Calculated properties

crystal  space group  system  method  remark  result  experiment
VMoCu10  No. 12  -  GGA-PBEsol  -  E_f 0.22 eV/atom  -
AuGa  P63/mmc  (11-20) surface, 5.8 Å film  HSE  -  workfunction 4.33 eV  -
Ta2Nb5  No. 166  (0001)-oriented surface, 19.9 Å thick film  LDA  doubtful: it includes the strain energy of another functional's geometry  specific surface energy 2.90 J/m2  -
pentatungsten trisilicide  No. 15  substitutional Cd impurity at the W site (6-fold site), sublattice concentration 1/20  r²SCAN  -  length of lattice vector a 10.84 Å; b-axis length 9.627 Å; c-axis lattice parameter 4.975 Å; mean dopant–neighbour distance over the 6 closest atoms 2.610 Å; relative change in volume per atom 0.909 %  -
Cd3SSeTe  Cc  (010) surface, 3.8 Å film  r²SCAN  -  calculated minimum direct band gap 2.235 eV  -
Y3Pd2Zn  No. 164  (10-10)-oriented surface, 4.3 Å thick film  HISS  doubtful: it includes the strain energy of another functional's geometry  specific surface energy 1.18 J/m2  -
akimotoite (magnesium metasilicate)  No. 148  substitutional Pt impurity at the Mg site, sublattice concentration 1/8  DSH  -  calculated width of the largest electronic gap close to EF 6.024 eV; calculated energy separation between the highest filled and lowest empty states 6.024 eV; M_tot per cell 2 Bohr magnetons; max. atomic spin moment ms 1.465 Bohr magnetons  undoped MgSiO3 (enstatite, Pbca): band gap = 8.8 eV (300 K, normal-incidence specular reflectance)
UMn4P2  No. 136  -  MS-PBEl  -  mean density of states in a window of roughly ±0.4 eV centred on EF 1.382 states/eV per atom  -
FeCo2S4  No. 141  neutral antisite Fe on the Co sublattice, 28-atom simulation cell, with respect to the elemental phases  HSE  doubtful: it includes the strain energy of another functional's geometry  formation energy E_f 0.70 eV  -
Hf4TiW  No. 38  -  HSE  -  calculated bandgap 0.00 eV  -
Mg2Al2S2Se3  P-3m1  sheet, 2 layers  HISS  -  electron affinity χ 2.80 eV  -
Sn3As2S6  No. 147  (10-11)-oriented surface, 4.4 Å thick film  HISS  -  calculated minimum direct band gap 1.520 eV  -
ScHfIr2  No. 123  substitutional Ta impurity at the Sc site, sublattice concentration 1/8  optB86b-vdW  doubtful: it includes the strain energy of another functional's geometry  ΔE_sub 1.65 eV  -
Ca4Y3ScTe8  No. 166  -  r²SCAN+SOC  -  mean density of states in a window of roughly ±0.4 eV centred on EF 0.481 states/eV per atom  -
IrBiSb  No. 14  -  PET-OMat-S (machine-learned potential)  -  E_f -0.19 eV/atom  -
ordered Ta0.5Nb0.5Mo5  No. 12  -  GGA-PBEsol  -  volume per atom 15.6 Å3/atom  -
La5RuSe4  I4/m  (110) surface, 13.4 Å film  HSE  -  workfunction 2.59 eV  -
kawazulite (Bi2Te2Se)  -  substitutional Br impurity at the Te site, sublattice concentration 1/14  r²SCAN+D3(BJ)-ATM  -  calculated width of the largest electronic gap close to EF 0.522 eV; calculated energy separation between the highest filled and lowest empty states 0.000 eV  undoped Bi2Te2Se (tetradymite, rhombohedral, R-3m): band gap = 0.26 eV (powder, 300 K, diffuse reflectance FT-IR)
Li2CaAg2P2  No. 166  -  PET-OMat-S (machine-learned potential)  -  modulus of rigidity (Hill average) 29.66 GPa; Young's modulus (Voigt–Reuss–Hill average) 75.56 GPa; C11 126.9 GPa; C12 60.45 GPa; C13 16.55 GPa; C33 85.24 GPa  -
TiCu2  No. 227  -  MVS  -  mean density of states in a window of roughly ±0.4 eV centred on EF 0.788 states/eV per atom; spin polarization near EF 16.94 %; max. atomic spin moment ms 1.241 Bohr magnetons  -
HfZr2Ga2  P4/mbm  (101) surface, 11.5 Å film  r²SCAN  -  specific surface energy 2.03 J/m2  -
ScRhNiSi3  C2/m  -  GGA-PBEsol  -  mean density of states in a window of roughly ±0.4 eV centred on EF 0.378 states/eV per atom  -
Y8Si3Te3Se  No. 166  -  r²SCAN  -  length of lattice vector a 8.375 Å; c-axis lattice parameter 20.91 Å  -
Ba2ScPbO6  Fm-3m  neutral Sc vacancy, 40-atom cell, from the pure elements  GGA-PBEsol  -  formation energy E_f 13.94 eV  -